| compound | space group | system | measured | method | computed smallest direct gap [eV] |
|---|---|---|---|---|---|
| Al3B5N8 | Cm, monoclinic | -2% [100] uniaxial strain | - | HSE06@PBE | 4.529 |
| Hf2ZrO6 | P-3m1, trigonal | - | - | SCAN | 4.178 |
| phenacite-type Ge3N4 | - | initialized in the P63 phase | - | HSE06@PBE | 3.611 |
| MgSnO2 | P4mm, tetragonal | - | - | LDA | 1.686 |
| MgSn2ZnO4 | I4mm, tetragonal | - | - | PBE+D3(BJ) | 1.516 |
| Al4P3As | Amm2, orthorhombic | - | - | B3LYP | 2.975 |
| Zn2SiO4 phase II | - | biaxially strained by -1.5% in the (001) plane | unstrained Zn2SiO4 (willemite, R-3): band gap = 5.4 eV | HSE06@PBE | 4.793 |
| Se | P3121, trigonal | - | smallest direct gap = 1.95 eV (at an unstated temperature) | HSE | 1.122 |